[GGA-PBE] TaNbAsP in Imm2, Ge substituting for As, 1 in 9: unit-cell parameter a = 3.377 Å, cell length b = 3.438 Å, unit-cell parameter c = 11.57 Å, mean dopant-site bond length (CN = 6) = 2.626 Å, ΔV/V (per-atom volumes) = 0.054 %
[r²SCAN] dhcp Co in P63/mmc, (0001) surface, 9.9 Å film: mean density of states in a window of roughly ±0.2 eV centred on EF = 0.686 states/eV per atom, degree of spin polarisation around EF = -62.23 %, highest spin magnetic moment among all atomic sites = 1.881 μ_B
[WC] Nb2LiNaO6 in No. 146, point defect W_Nb (site 1 of 2), 1 in 8 (remark: doubtful: it includes the strain energy of another functional's geometry): ΔE_sub = 2.18 eV
[AM05+U] beta-aluminum titanate: electron band mass = 2.69 m_e
[GGA-PBEsol] Zn2Cd2MgTe5 in No. 44, point defect As_Te (site 5 of 5), 20% As: unit-cell parameter a = 4.333 Å, cell length b = 4.331 Å, unit-cell parameter c = 31.88 Å, mean dopant-site bond length (CN = 4) = 2.541 Å, ΔV/V (per-atom volumes) = -4.898 %
[DFT-LDA] ReW2, (001)-oriented slab, about 13 Å thick ({110} on the underlying cubic axes), with V for the outermost W: work function Φ = 4.66 eV
[SevenNet-0 (machine-learned potential)] Hf2TaC3 in I4/mmm (remark: without LO-TO splitting): highest optical phonon frequency at Γ = 622 1/cm
[vdW-DF-cx] CuPt-ordered In0.5Ga0.5Sb(11-20) in No. 160, 4.5 Å film: valence band maximum below the vacuum level = 4.74 eV
[GGA-PBE] Al2InP3(11-20) in No. 156, 4.0 Å film: computed band gap = 2.16 eV
[WC] Mg4ZnO5 in C2/m, (100) surface, 8.6 Å film: electron affinity χ = 3.97 eV
[GGA-PBE] Cs2TeSe2 in No. 36: theoretical density = 4.420 g/cc, average nearest-neighbor distance = 3.037 Å, unit-cell parameter a = 8.220 Å, cell length b = 11.89 Å, unit-cell parameter c = 8.475 Å, mean nearest-neighbor distance dNN(Te) = 2.595 Å
[PBE+D3(BJ)] SnGeS2Se2, atomically thin sheet: valence band maximum below the vacuum level = 5.78 eV
[vdW-DF-cx] Mg4AsBr3Cl2 in P31m, neutral Br-on-Cl antisite, 30-atom cell: computed widest gap in the density of states around EF = 2.135 eV, computed electronic gap between occupied and empty levels = 2.135 eV
[PBEsol+SOC] GaAlPBr, atomically thin sheet: valence band maximum below the vacuum level = 5.37 eV
[HSE06@PBE] ordered Mg0.5Zn0.5O in No. 115: computed widest gap in the density of states around EF = 3.600 eV, computed electronic gap between occupied and empty levels = 3.600 eV [measured: Mg0.5Zn0.5O (alloy, P63mc): band gap = 4.5 eV (film)]
[r²SCAN] ordered NiSe0.5S0.5 in No. 156, point defect Te_S, 1 in 9 (remark: doubtful: it includes the strain energy of another functional's geometry): ΔE_sub = 0.78 eV
[r²SCAN] CdZnSe2 in P3m1, (11-20) surface, 10.3 Å film: computed band gap = 2.03 eV [measured: bulk CdZnSe2 (alloy, F-43m): band gap = 2.1 eV (experimental value quoted from Adachi's 2009 compilation)]
[r²SCAN] rutile TiO2 in P42/mnm, Fe substituting for Ti, 1 in 8: total spin magnetic moment of the cell = 4 μ_B, highest spin magnetic moment among all atomic sites = 3.042 μ_B
[r²SCAN] SnNiAg2, (100)-oriented slab, about 9 Å thick (on the ordered crystal's own axes) (remark: doubtful): mean density of states in a window of roughly ±0.2 eV centred on EF = 0.540 states/eV per atom
[PBE+D3] gallium(III) telluride(010) in No. 9, 6.4 Å film: computed band gap = 0.56 eV [measured: bulk Ga2Te3 (sphalerite, F-43m): band gap = 1.35 eV (298 K)]
[GGA-PBEsol] C54 TiGe2 in Fddd, (010) surface, 6.4 Å film: surface formation energy = 1.50 J m-2
[GGA-PBEsol] TiAg2BaSe4(001) in No. 23, 4.2 Å film: electron affinity χ = 4.05 eV
[GGA-PBEsol] BiSbSe2Te, atomically thin sheet (remark: doubtful: it includes the strain energy of another functional's geometry): formation enthalpy = -0.21 eV atom⁻¹
[GGA-PBE] ordered CdSe0.8Te0.2 in No. 119: lowest zone-centre optic mode frequency (negative when imaginary) = 29.44 1/cm
[DFT-LDA] Al4GaScIn2N8 in No. 8: E_mix (ref. InGaAl2N4 and InScAl2N4, both Pm) = 6.955 meV per atom
[GGA-PBE] orthorhombic Ni3Sb: computed band gap = 0.00 eV
[WC] AlGaO3(0001) in No. 148, 13.4 Å film (remark: doubtful: it includes the strain energy of another functional's geometry): surface formation energy = 1.17 J m-2
[PBE+D3(BJ)] stishovite (silica), (110) slab, 5.9 Å film: electron affinity χ = 3.88 eV [measured: SiO2 (amorphous): electron affinity = 0.9 eV (300 K, approximate)]
[GGA-PBE] PdTeSe in C2/m, (010) surface, 7.9 Å film: mean density of states in a window of roughly ±0.2 eV centred on EF = 0.533 states/eV per atom
[GGA-PBEsol] SrBaF2I2 in No. 11: lowest zone-centre optic mode frequency (negative when imaginary) = 14.39 1/cm
[PET-OMAD-S+D3(BJ) (machine-learned potential)] tellurantimony (antimony telluride), point defect Cl_Te (6-fold site), 1 in 21: ΔE_sub = -0.63 eV
[HSE06@PBE] Li2ClF(110) in No. 123, 4.8 Å film (remark: doubtful: the cells may differ in a second way, such as a distortion that only some of them made, so their differences needn't come from the stated change): valence band maximum below the vacuum level = 8.91 eV